DFT results

crystal  symmetry  system  method  remark  result  measured
Sr₂YAgSe₄  P2/m, monoclinic  -  DFT (PBEsol)  -  harmonic average of the effective mass of holes over crystal directions 0.452 mₑ; G_H 25.26 GPa; VRH-averaged elastic modulus E 65.83 GPa; Poisson's ratio (Voigt–Reuss–Hill average) 0.303; longitudinal sound velocity v_l (polycrystalline) 4.052 km s⁻¹  -
LaPd2Al  Pmmn  on the lattice of SrPd2Al  HSE12s+SOC  -  calculated band gap 0.00 eV  -
KMg₄PAs₂  P4/mmm, tetragonal  -  DFT (PBEsol)  -  harmonic average of the effective mass of holes over crystal directions 0.592 mₑ; G_H 12.37 GPa; VRH-averaged elastic modulus E 32.50 GPa; C11 86.76 GPa; C12 14.19 GPa  -
KLiO  Cmce, orthorhombic  +1.5% shear deformation between [100] and [010]  evGW0@r2SCAN  -  calculated lowest direct bandgap 5.073 eV  -
Zn3SiAl  P63mc  on the lattice of Zn3GaAl  r2SCAN meta-GGA  -  average nearest-neighbour interatomic distance 2.754 Å; ⟨d⟩ from the Si site to its 12 NNs 2.779 Å  -
S  C222₁, orthorhombic  +0.75% equibiaxial strain in (001)  r2SCAN+D3(BJ)  -  calculated lowest direct bandgap 2.097 eV  -
Mg₂ZnCdTe₄  Pm, monoclinic  -1.2% equibiaxial strain in (001)  r2SCAN meta-GGA  -  longest center-to-vertex distance in the Cd coordination polyhedron 2.824 Å; perpendicular strain ε_⊥ along the (001) normal 1.148 %  -
Mg₂TiGeO₆  C2/m, monoclinic  -  WC  -  ΔE_f -2.54 eV per atom  -
SrNi₂Ga₃  P6/mmm, hexagonal  -  PET-OMat-S (machine-learned potential)  -  ΔE_f -0.38 eV per atom  -
Ga₄PN₃  Pm3̄m, cubic  -  r2SCAN meta-GGA  -  mean density of states in a window of roughly ±0.4 eV centred on E_F 0.276 states/eV per atom; ω_max(Γ) of the simulation cell 499.2 cm-1  -
MgPt₂Ga  I4/mmm, tetragonal  -  WC  -  mean density of states in a window of roughly ±0.2 eV centred on E_F 0.212 states/eV per atom; average Fermi velocity 10.79 10⁵ m/s; Drude plasma energy ħω_p averaged over directions 6.781 eV; basal-plane Drude plasma energy ħω_p 5.234 eV; free-carrier plasma energy in the c direction 9.119 eV; ⟨ρλ⟩ (orientational average) 12.30 10⁻¹⁶ Ω m²  -
ZnWS₄  P2/c, monoclinic  -  r2SCAN+rVV10  -  ω_max(Γ) of the simulation cell 457.6 cm-1  -
Mg₅SeTe₄  I4̄m2, tetragonal  -1% equibiaxial strain in (001)  r2SCAN meta-GGA  -  lowest optical-branch frequency at the BZ center (negative for an imaginary mode) 40.56 cm-1; ε_∞ (isotropic average) 4.860; orientationally averaged refractive index in the long-wavelength limit 2.204; birefringence (n_e − n_o) 0.010  -
Ba₃SSe₂  Immm, orthorhombic  -  revM06  -  calculated lowest direct bandgap 4.480 eV  -
B₂PAs  P4̄m2, tetragonal  -  DFT (PBEsol)  -  lowest optical-branch frequency at the BZ center (negative for an imaginary mode) 245.3 cm-1; mean κ_lat (T = 300 K) 412.6 W/(m·K); 300 K lattice thermal conductivity (LTC) transverse to the c axis 441.3 W/(m·K); c-axis lattice thermal conductivity at 300 K 355.1 W/(m·K); orientation-averaged phonon thermal conductivity at 300 K for isotopically pure material 443.8 W/(m·K)  -
B4P3Sb  Amm2  -  DFT (PBEsol)  -  ΔE_f -0.12 eV per atom  -
MoGaAs  P4/nmm, tetragonal  fixed TaGaAs cell  DFT-LDA  -  calculated band gap 0.00 eV  -
Nb4VMo  P-3m1  -  HSE06 hybrid DFT  -  calculated band gap 0.00 eV  -
Ca₃Cd₂Se₄Te  Cm, monoclinic  -  DFT (PBEsol)  -  V/N 25.5 Å³ per atom  -
Zn₂ZrO₄  C2/m, monoclinic  -  DD-RSH-CAM  -  calculated lowest direct bandgap 6.056 eV  -
Sc2ZrTiAg8  I4/mmm  -  PET-OMat-S (machine-learned potential)  -  V/N 18.6 Å³ per atom  -
Sn₃AsO₄F₃  R3, rhombohedral  -  vdW-DF2  -  calculated band gap 3.29 eV  -
MgNi₂In  P4/mmm, tetragonal  -  PET-OMat-S (machine-learned potential)  -  G_H 37.00 GPa; VRH-averaged elastic modulus E 99.54 GPa; relative energy E_rel (reference: Fm3̄m structure) 16.24 meV atom⁻¹; Poisson's ratio (Voigt–Reuss–Hill average) 0.345; longitudinal sound velocity v_l (polycrystalline) 4.655 km s⁻¹; polycrystalline transverse sound velocity 2.263 km s⁻¹  -
InGaAl₂Sb₄  I4̄, tetragonal  -  r2SCAN meta-GGA  -  lattice parameter a 6.257 Å; c 12.52 Å; ρ 4.917 g/cm^3; average nearest-neighbour interatomic distance 2.690 Å  -
TaNbAg  P4/nmm, tetragonal  -  DFT (PBEsol)  without LO-TO splitting  highest Γ-point phonon frequency 243 cm-1  -
MgAgSe₂O₆  C2/m, monoclinic  uniaxial strain ε = +2.4% along [100]  HSE06 hybrid DFT  -  calculated band gap 0.00 eV  -
InAl₄P₄Sb  R3m, rhombohedral  -  DFT (PBEsol)  doubtful  ε_∞ (isotropic average) 9.603; mean κ_lat (T = 300 K) 26.88 W/(m·K); 300 K lattice thermal conductivity (LTC) transverse to the c axis 33.24 W/(m·K); orientation-averaged phonon thermal conductivity at 300 K for isotopically pure material 27.10 W/(m·K); orientationally averaged refractive index in the long-wavelength limit 3.099  -
BaMn₂Sb₂  Fmmm, orthorhombic  -  DFT (PBEsol)  -  spin polarization near E_F -36.12 %; largest on-site spin moment 3.492 Bohr magnetons  BaMn2Sb2 (tetragonal ThCr2Si2-type, I4/mmm): ordered moment = 3.83 μB (single crystal, for Mn, 6 K, single-crystal neutron diffraction)
TlAlMo₂O₈  P3̄m1, trigonal  -  LC-ωPBE  -  V/N 16.8 Å³ per atom  -
Al₄PAsSb₂  Amm2, orthorhombic  fixed Ga₄PAsSb₂ cell  r2SCANh  -  calculated band gap 1.45 eV  -
Rh3PtAl4  Pmmm  -  DFT (PBEsol)  -  lowest optical-branch frequency at the BZ center (negative for an imaginary mode) 95.04 cm-1  -
ZrPtGe  F-43m  -1.5% biaxial strain in the (001) plane  HSE06 hybrid DFT  -  calculated lowest direct bandgap 2.418 eV  -